Task: estimate the PET-OMAD-S (machine-learned potential) result for MgZn4S5 [R3m, No. 160].
Answer: Hill-averaged shear modulus G_H 28.46 GPa, Hill-averaged Young's modulus 75.25 GPa, single-crystal elastic constant C11 112.7 GPa, single-crystal elastic constant C12 54.56 GPa, single-crystal elastic constant C13 42.25 GPa and single-crystal elastic constant C33 131.8 GPa

Q: What does DFT-PBE give for In2GaN3 [Cm, No. 8]?
A: The Hill-averaged shear modulus G_H is 65.01 GPa, the Hill-averaged Young's modulus is 167.9 GPa, the Poisson's ratio (Voigt–Reuss–Hill average) is 0.291, the empirically estimated Vickers hardness is 9.817 GPa, the longitudinal sound velocity v_l (polycrystalline) is 5.826 km s⁻¹ and the transverse wave speed c_T in a polycrystalline solid is 3.162 km s⁻¹.

Q: What does PET-OMat-S (machine-learned potential) give for InGaAlP3 [P3m1, No. 156]?
A: The Hill-averaged shear modulus G_H is 40.30 GPa, the Hill-averaged Young's modulus is 101.6 GPa, the single-crystal elastic constant C11 is 128.7 GPa, the single-crystal elastic constant C12 is 43.05 GPa, the single-crystal elastic constant C13 is 36.62 GPa and the single-crystal elastic constant C33 is 148.1 GPa.

Q: What does SevenNet-0+D3(BJ) (machine-learned potential) give for ScIn3O6 [R3]?
A: The Hill-averaged shear modulus G_H is 57.04 GPa, the Hill-averaged Young's modulus is 153.0 GPa, the single-crystal elastic constant C11 is 261.0 GPa, the single-crystal elastic constant C12 is 146.1 GPa, the single-crystal elastic constant C13 is 114.8 GPa and the single-crystal elastic constant C33 is 197.2 GPa.

Task: estimate the DFT-PBE result for rock-salt indium nitride [Fm-3m, No. 225] (in the HfN lattice).
Answer: Hill-averaged shear modulus G_H 132.8 GPa, Hill-averaged Young's modulus 341.3 GPa, single-crystal elastic constant C11 442.4 GPa, single-crystal elastic constant C12 175.7 GPa and single-crystal elastic constant C44 132.5 GPa

Task: estimate the MACE-MPA-0 (machine-learned potential) result for TiNiCuGa [P4mm].
Answer: Hill-averaged shear modulus G_H 33.16 GPa, Hill-averaged Young's modulus 91.29 GPa, single-crystal elastic constant C11 134.3 GPa, single-crystal elastic constant C12 120.6 GPa, single-crystal elastic constant C13 105.4 GPa and single-crystal elastic constant C33 181.3 GPa

Q: What does PET-OMat-S (machine-learned potential) give for IrNi3Si2 [P-3m1, No. 164]?
A: The Hill-averaged shear modulus G_H is 63.86 GPa, the Hill-averaged Young's modulus is 175.2 GPa, the single-crystal elastic constant C11 is 355.3 GPa, the single-crystal elastic constant C12 is 214.9 GPa, the single-crystal elastic constant C13 is 144.5 GPa and the single-crystal elastic constant C33 is 341.7 GPa.

In the lab, HgTe (F-43m) shows a shear modulus of 14.7 GPa and a Young's modulus of 39.4 GPa (290 K, Hill average from single-crystal stiffnesses).
Task: estimate the MACE-MPA-0 (machine-learned potential) result for rock-salt HgTe [Fm-3m] (started as rocksalt).
Answer: Hill-averaged shear modulus G_H 13.94 GPa, Hill-averaged Young's modulus 37.90 GPa, single-crystal elastic constant C11 67.98 GPa, single-crystal elastic constant C12 33.54 GPa, single-crystal elastic constant C44 12.10 GPa and energy difference ΔE with respect to the P3121 phase 0.00 meV/atom

Q: What does PET-MAD-S 1.6+D3(BJ) (machine-learned potential) give for Cd2SeTe [R3m, No. 160]?
A: The Hill-averaged shear modulus G_H is 13.96 GPa, the Hill-averaged Young's modulus is 37.84 GPa, the single-crystal elastic constant C11 is 65.75 GPa, the single-crystal elastic constant C12 is 33.25 GPa, the single-crystal elastic constant C13 is 31.30 GPa and the single-crystal elastic constant C33 is 70.85 GPa.

Task: estimate the PET-MAD-S 1.6 (machine-learned potential) result for Rb2Cs2PBr [R-3m, No. 166].
Answer: Hill-averaged shear modulus G_H 3.77 GPa, Hill-averaged Young's modulus 9.91 GPa, single-crystal elastic constant C11 16.98 GPa, single-crystal elastic constant C12 8.47 GPa, single-crystal elastic constant C13 6.19 GPa and single-crystal elastic constant C33 9.47 GPa

Q: What does PET-MAD-S 1.6 (machine-learned potential) give for InAl2P2N [P3m1, No. 156] (remark: doubtful: the cell is unstable against strain in DFT)?
A: The Hill-averaged shear modulus G_H is 36.30 GPa, the Hill-averaged Young's modulus is 96.27 GPa, the single-crystal elastic constant C11 is 125.1 GPa, the single-crystal elastic constant C12 is 72.56 GPa, the single-crystal elastic constant C13 is 59.21 GPa and the single-crystal elastic constant C33 is 212.7 GPa.

Task: estimate the DFT-PBE result for Mg3ZnO4 [R-3m].
Answer: Hill-averaged shear modulus G_H 95.23 GPa, Hill-averaged Young's modulus 237.2 GPa, energy difference ΔE with respect to the P3m1 phase -29.07 meV/atom, Poisson's ratio (Voigt–Reuss–Hill average) 0.245 and longitudinal sound velocity v_l (polycrystalline) 8.091 km s⁻¹